Calculations on FeGa2Te4 (space group I-4) with r²SCAN+rVV10 yield a highest magnetic moment on any atom of 3.31 μB, a saturation magnetization of 0.00 T and a lowest energy among non-FM spin configurations, referenced to FM of -15 meV per magnetic atom. Calculations on NbFeRh2 (space group P4/mmm, #123) with r²SCAN yield a highest magnetic moment on any atom of 3.43 μB, a saturation magnetization of 0.00 T, an absolute DOS spin polarization at E_F of 0.0 % and a lowest energy among non-FM spin configurations, referenced to FM of -20.9 meV per magnetic atom. Calculations on V3IrBe4 (space group Im-3m) with r²SCAN yield a highest magnetic moment on any atom of 1.43 μB, a saturation magnetization of 0.10 T, an absolute DOS spin polarization at E_F of 8 % and a lowest energy among non-FM spin configurations, referenced to FM of -39.7 meV per magnetic atom. With r²SCAN, we obtain for LaNiPb (space group P63/mmc, #194) a highest magnetic moment on any atom of 0.38 μB, a saturation magnetization of 0.10 T, an absolute DOS spin polarization at E_F of 27 % and a lowest energy among non-FM spin configurations, referenced to FM of 5 meV per magnetic atom. Calculations on CeMgNi3Cu (space group R3m, #160) with r²SCAN (remark: the magnetic order is undecided) yield a highest magnetic moment on any atom of 0.23 μB, a saturation magnetization of 0.04 T, an absolute DOS spin polarization at E_F of 27 % and a lowest energy among non-FM spin configurations, referenced to FM of 1.7 meV per magnetic atom. Calculations on V2SnC MAX phase with r²SCAN (remark: the magnetic order is undecided) yield a highest magnetic moment on any atom of 0.29 μB, a saturation magnetization of 0.00 T, an absolute DOS spin polarization at E_F of 0.0 % and a lowest energy among non-FM spin configurations, referenced to FM of -1 meV per magnetic atom. Calculations on Li4FeAs2 (space group Pma2) with r²SCAN yield a highest magnetic moment on any atom of 3.23 μB, a saturation magnetization of 0.00 T and a lowest energy among non-FM spin configurations, referenced to FM of -64 meV per magnetic atom. In experiments on TlFeSe2 (C2/m), the ordered moment is 2.1 μB (for Fe, moment perpendicular to chain). With r²SCAN, we obtain for TlFeSe2 (space group C2/m, #12) a highest magnetic moment on any atom of 3.28 μB, a saturation magnetization of 0.00 T and a lowest energy among non-FM spin configurations, referenced to FM of -515 meV per magnetic atom. With r²SCAN, we obtain for ScCrB4 (space group Cmmm, #65) a highest magnetic moment on any atom of 1.46 μB, a saturation magnetization of 0.00 T, an absolute DOS spin polarization at E_F of 0.0 % and a lowest energy among non-FM spin configurations, referenced to FM of -174 meV per magnetic atom. With r²SCAN, we obtain for Rh3Pd3Pt4H2 (space group P-4m2, #115) (remark: the magnetic order is undecided) a highest magnetic moment on any atom of 0.17 μB, a saturation magnetization of 0.07 T, an absolute DOS spin polarization at E_F of 5 % and a lowest energy among non-FM spin configurations, referenced to FM of 0.0 meV per magnetic atom. With r²SCAN, we obtain for LuRh2Sn (space group Fm-3m) a highest magnetic moment on any atom of 0.36 μB, a saturation magnetization of 0.12 T, an absolute DOS spin polarization at E_F of 14 % and a lowest energy among non-FM spin configurations, referenced to FM of 10 meV per magnetic atom. Experimentally, FeRh (Pm-3m) has an ordered moment of 3.3 μB (CsCl type, for Fe, antiferromagnetic state, low temperature, near-equiatomic) and a saturation moment per atom of 1.85 μB (CsCl-type, polycrystal, 52.0 at.% Rh; high-temperature ferromagnetic phase, extrapolated to 0 K, magnetization). Calculations on B2 FeRh (space group Pm-3m) with GGA-PBEsol yield a highest magnetic moment on any atom of 3.06 μB, a saturation magnetization of 0.00 T, an absolute DOS spin polarization at E_F of 0.0 % and a lowest energy among non-FM spin configurations, referenced to FM of -93 meV per magnetic atom. With r²SCAN, we obtain for Sr2CoScPO3 (space group P4/nmm) (remark: the magnetic order is undecided) a highest magnetic moment on any atom of 0.67 μB, a saturation magnetization of 0.06 T, an absolute DOS spin polarization at E_F of 35 % and a lowest energy among non-FM spin configurations, referenced to FM of 0.0 meV per magnetic atom. With r²SCAN, we obtain for Li3SrNiP2 (space group R3m, #160) (remark: the magnetic order is undecided) a highest magnetic moment on any atom of 0.22 μB, a saturation magnetization of 0.03 T, an absolute DOS spin polarization at E_F of 48 % and a lowest energy among non-FM spin configurations, referenced to FM of -0.1 meV per magnetic atom. Calculations on SrAgSn (space group P63/mmc, #194) with r²SCAN+rVV10 yield a highest magnetic moment on any atom of 0.11 μB, a saturation magnetization of 0.06 T, an absolute DOS spin polarization at E_F of 16 % and a lowest energy among non-FM spin configurations, referenced to FM of 4 meV per magnetic atom. With r²SCAN, we obtain for NbRuB (space group P-62m, #189) (remark: the magnetic order is undecided) a highest magnetic moment on any atom of 0.09 μB, a saturation magnetization of 0.04 T, an absolute DOS spin polarization at E_F of 10 % and a lowest energy among non-FM spin configurations, referenced to FM of 1.7 meV per magnetic atom. With r²SCAN, we obtain for SmMnSbO (space group P4/nmm, #129) (remark: 4f moments left out) a highest magnetic moment on any atom of 4.01 μB, a saturation magnetization of 0.00 T and a lowest energy among non-FM spin configurations, referenced to FM of -348 meV per magnetic atom. Calculations on AgPtO3 (space group Cmmm, #65) with HSE yield a highest magnetic moment on any atom of 0.41 μB and a saturation magnetization of 0.00 T. Calculations on Ti5OsSb (space group R3m, #160) with r²SCAN (remark: the magnetic order is undecided) yield a highest magnetic moment on any atom of 0.98 μB, a saturation magnetization of 0.00 T and an absolute DOS spin polarization at E_F of 0.0 %. With r²SCAN, we obtain for L21 Ni2MnAl a highest magnetic moment on any atom of 3.63 μB, a saturation magnetization of 1.16 T, an absolute DOS spin polarization at E_F of 56 % and a lowest energy among non-FM spin configurations, referenced to FM of 48 meV per magnetic atom. With r²SCAN, we obtain for MnPd3N (space group Pm-3m, #221) (remark: the magnetic order is undecided) a highest magnetic moment on any atom of 4.52 μB, a saturation magnetization of 0.00 T, an absolute DOS spin polarization at E_F of 0.0 % and a lowest energy among non-FM spin configurations, referenced to FM of -2 meV per magnetic atom. Calculations on RbWCl6 (space group R-3, #148) with r²SCAN+rVV10 yield a highest magnetic moment on any atom of 0.58 μB, a saturation magnetization of 0.00 T and a lowest energy among non-FM spin configurations, referenced to FM of -1 meV per magnetic atom. Calculations on CrNbO4 (space group Cmmm) with r²SCAN yield a highest magnetic moment on any atom of 2.41 μB, a saturation magnetization of 0.00 T and a lowest energy among non-FM spin configurations, referenced to FM of -4.7 meV per magnetic atom. When MnSb2O4 (P42/mbc) is measured, the ordered moment is 4.32 μB (for Mn, 5 K, neutron powder diffraction). With r²SCAN, we obtain for MnSb2O4 (space group P42/mbc, #135) a highest magnetic moment on any atom of 4.14 μB, a saturation magnetization of 0.00 T and a lowest energy among non-FM spin configurations, referenced to FM of -39 meV per magnetic atom. With GGA-PBE, we obtain for InTh2N2 (space group I4/mmm) a highest magnetic moment on any atom of 0.33 μB, a saturation magnetization of 0.00 T, an absolute DOS spin polarization at E_F of 0.0 % and a lowest energy among non-FM spin configurations, referenced to FM of -15 meV per magnetic atom. Calculations on Li3CoF5 (space group P3, #143) with r²SCAN+U (remark: the magnetic order is undecided) yield a highest magnetic moment on any atom of 2.64 μB, a saturation magnetization of 0.14 T and a lowest energy among non-FM spin configurations, referenced to FM of -8 meV per magnetic atom. Calculations on ScZrCo (space group Fmmm, #69) with r²SCAN yield a highest magnetic moment on any atom of 0.84 μB, a saturation magnetization of 0.00 T, an absolute DOS spin polarization at E_F of 0.0 % and a lowest energy among non-FM spin configurations, referenced to FM of -26 meV per magnetic atom. Calculations on Cs2HgMnCl6 (space group Fm-3m, #225) with r²SCAN+U+rVV10 yield a highest magnetic moment on any atom of 4.45 μB, a saturation magnetization of 0.00 T and a lowest energy among non-FM spin configurations, referenced to FM of -22 meV per magnetic atom. With r²SCAN+rVV10, we obtain for WReTe2 (space group P-6, #174) (remark: the magnetic order is undecided) a highest magnetic moment on any atom of 0.14 μB, a saturation magnetization of 0.02 T, an absolute DOS spin polarization at E_F of 4 % and a lowest energy among non-FM spin configurations, referenced to FM of 3 meV per magnetic atom. With r²SCAN, we obtain for Mn2AgAu (space group I4/mmm, #139) a highest magnetic moment on any atom of 4.22 μB, a saturation magnetization of 0.00 T, an absolute DOS spin polarization at E_F of 0.0 % and a lowest energy among non-FM spin configurations, referenced to FM of -77 meV per magnetic atom. Calculations on ThCuSi (space group P63/mmc, #194) with r²SCAN+rVV10 yield a highest magnetic moment on any atom of 0.14 μB, a saturation magnetization of 0.09 T, an absolute DOS spin polarization at E_F of 52 % and a lowest energy among non-FM spin configurations, referenced to FM of 10 meV per magnetic atom. Calculations on Li8BaAu (space group P-3m1, #164) with r²SCAN+rVV10 yield a highest magnetic moment on any atom of 0.20 μB, a saturation magnetization of 0.03 T, an absolute DOS spin polarization at E_F of 19 % and a lowest energy among non-FM spin configurations, referenced to FM of 38.8 meV per magnetic atom.